DFT results

DFT-PBE predicts that O4SbY in P2/c, monoclinic has a mean nearest-neighbour (NN) distance of antimony for a coordination number of 6 of 2.029 Å.

DFT (LDA) predicts that CNb2O in P-62m, hexagonal has an a-axis lattice constant of 5.220 Å and a cell length c of 5.813 Å.

HSE06@PBE gives the (110) surface of AlTaO4 in I41md (6.9 Å film) a calculated electronic band gap of 5.35 eV.

DFT-r2SCAN predicts that a (0 0 1)-oriented surface of trititanium pentoxide in Cmcm, orthorhombic (14.9 Å slab) has a near-Fermi-level density of states (DOS, window half-width ≈ 0.2 eV) of 0.338 states/eV per atom, a spin polarization around the Fermi energy of 20.86 % and a largest single-site spin moment (m_max) of 0.531 μ_B.

DFT-PBEsol predicts that a Zn dopant on a Mg site in B6Mg2W in P6/mmm, hexagonal (1-in-8 replacement) has a near-Fermi-level density of states (DOS, window half-width ≈ 0.4 eV) of 0.225 states/eV per atom.

PBE+D3(BJ) gives a two-dimensional structure of tantalum ditelluride in P6_3/mmc, hexagonal (1L) a near-Fermi-level density of states (DOS, window half-width ≈ 0.2 eV) of 0.684 states/eV per atom.

PET-OMAD-S (machine-learned potential) gives LaPd2Sb2 in P4/nmm, tetragonal a volume of 22.3 Å³ per atom.

HSE06@PBE predicts that Cd3HgTe5Zn in Cm, monoclinic has a calculated smallest direct gap of 1.220 eV.

PET-OMat-S (machine-learned potential) gives ordered Al0.75Ga0.25Te in I422, tetragonal a volume of 28.8 Å³ per atom.

HSEsol gives a (11-20)-oriented film of ordered GaP0.5Sb0.5 (ca. 8 Å thick, outermost antimony exchanged for bismuth) a calculated smallest direct gap of 1.672 eV.

DFT-PBEsol gives a neutral O vacancy in α-LiAlO2 in R-3m (under -0.75% of biaxial strain in the (0001) plane ({111} on the underlying cubic axes), 28-atom cell) a calculated max. energy gap near E_F of 4.222 eV and a calculated occupied-unoccupied gap of 4.222 eV.

DFT-PBEsol predicts that B1 lead(II) selenide has a volume of 28.4 Å³ per atom. Experiment gives it a volume of 28.71 Å³/atom (diffraction).

HSE03 predicts that Hf3N2O3 in Cmcm, orthorhombic has a calculated max. energy gap near E_F of 4.371 eV and a calculated occupied-unoccupied gap of 4.371 eV.

DFT-PBE predicts that ordered Zr0.5Ti0.5O2 in P2_1, monoclinic has a mean nearest-neighbour (NN) distance of zirconium for a coordination number of 7 of 2.155 Å.

DFT-PBE predicts that TaWSSe3 in P3m1 (remark: doubtful) has a near-Fermi-level density of states (DOS, window half-width ≈ 0.4 eV) of 0.349 states/eV per atom.

DFT (LDA) predicts that a (0001)-oriented surface of Mn3Sn in P6_3/mmc, hexagonal (4.3 Å slab) has a near-Fermi-level density of states (DOS, window half-width ≈ 0.2 eV) of 1.331 states/eV per atom, a spin polarization around the Fermi energy of -40.48 % and a largest single-site spin moment (m_max) of 3.300 μ_B.

DFT-r2SCAN predicts that a (11-20)-oriented surface of WC-type tungsten mononitride (7.2 Å slab) has a specific surface energy of 1.95 J/m2.

PBE+D3(BJ) gives Bi4Sb4SeS5Te6 in Pm a mean nearest-neighbour (NN) distance of sulfur for a coordination number of 3 of 2.865 Å and a mean nearest-neighbour (NN) distance of selenium for a coordination number of 3 of 2.993 Å.

DFT-PBEsol gives a Sn dopant on a Bi site in indium bismuthide in P4/nmm, tetragonal (doped with 6.25% tin) a near-Fermi-level density of states (DOS, window half-width ≈ 0.4 eV) of 0.394 states/eV per atom.

DFT-PBEsol gives a (100)-oriented film of sodium hydrogen sulfide (film thickness ~11 Å, plane indexed on the ordered lattice) a calculated smallest direct gap of 2.996 eV.

DFT-PBE predicts that a neutral N vacancy (site 5 of 8) in Ge3Si3N8 in Pm (28-atom cell) (remark: doubtful) has a total magnetic moment per cell of 0.167 μ_B and a largest single-site spin moment (m_max) of 0.024 μ_B.

DFT (LDA) predicts that the (100) surface of ScVSn2 in Pmn21 (4.2 Å film) (remark: doubtful: it includes the strain energy of another functional's geometry) has a specific surface energy of 1.21 J/m2.

PET-OMat-S (machine-learned potential) gives Ge3Si2Sn in P3m1, trigonal a ΔH_f of 0.08 eV/atom.

DFT-PBEsol predicts that NbO5Sb in Cmc2_1, orthorhombic has a volume of 14.2 Å³ per atom.

DFT (LDA) predicts that S2SeTi2 in P-3m1, trigonal (remark: doubtful) has a near-Fermi-level density of states (DOS, window half-width ≈ 0.2 eV) of 0.680 states/eV per atom.

DFT (LDA) predicts that the (100) surface of NaFeAs in P4/nmm (5.8 Å film) (remark: doubtful: it includes the strain energy of another functional's geometry) has a specific surface energy of 1.18 J/m2.

DFT-r2SCAN gives a (10-10)-oriented surface of InSn in P6_3/mmc, hexagonal (15.9 Å slab) a specific surface energy of 0.49 J/m2.

DFT-PBE predicts that N substituting for O in Hf2CO in R-3m (14.3% N) has an a-axis lattice constant of 3.253 Å, a cell length c of 16.07 Å, a mean dopant–neighbour distance over the 6 closest atoms of 2.318 Å and a change in cell volume per atom of -0.249 %.

DFT-PBE gives a Sb dopant on a Sn site in zinc metastannate in R32, rhombohedral (1-in-8 replacement) an a-axis lattice constant of 5.363 Å, a cell length c of 14.46 Å, a mean dopant–neighbour distance over the 6 closest atoms of 2.056 Å and a change in cell volume per atom of 0.897 %.

PET-OMat-S (machine-learned potential) gives the neutral Pt vacancy in PtTe in R-3m, rhombohedral (tellurium-rich, 28 atoms/cell) a formation energy of 1.22 eV.

DFT-PBE predicts that Ge6S2Se4Sn3Te3 in Cm, monoclinic (remark: doubtful) has a direction-averaged hole mass m_h (harmonic mean) of 0.200 m0.

SevenNet-0 (machine-learned potential) gives Ta2Ti in P-3m1, trigonal a ΔH_f of -0.01 eV/atom.